Simulation summary

In experiments on unstrained BaSe (NaCl type, Fm-3m), the smallest direct gap is 3.66 eV (single crystal, 2 K, direct gap at X point). With HSE06@PBE, we obtain for rock salt BaSe (biaxially strained by +1% in the (001) plane) a calculated direct gap E_g,dir of 2.969 eV.
With LAK, we obtain for InGa3As4 (space group P-4m2) a formation energy of -0.46 eV per atom.
Experiment gives BeO (P63mc) at ambient pressure a band gap of 10.5 eV (300 K, average over anisotropy). Calculations on wurtzite BeO (space group P63mc) (at 5 GPa) with WC yield a calculated direct gap E_g,dir of 7.699 eV.
When TaC (Fm-3m) at ambient pressure is measured, the volume is 11.04 Å³/atom (diffraction). With DFT (PBEsol), we obtain for cubic TaC (pressure: 2 GPa) a volume per atom of 10.9 Å^3/atom.
With DFT (PBE), we obtain for TaP (space group I41md) a volume per atom of 15.9 Å^3/atom.
With DFT (PBE), we obtain for L12 ScGa3 (remark: doubtful) an average v_F of 6.424 10⁵ m/s.
Calculations on Zn3STe2 (space group No. 119) with DFT (PBEsol) yield a calculated direct gap E_g,dir of 1.017 eV.
Calculations on antifluorite Na2Se (space group No. 225) (+2% biaxial strain parallel to (110), zero out-of-plane strain) with DFT (PBE) yield a calculated direct gap E_g,dir of 1.967 eV.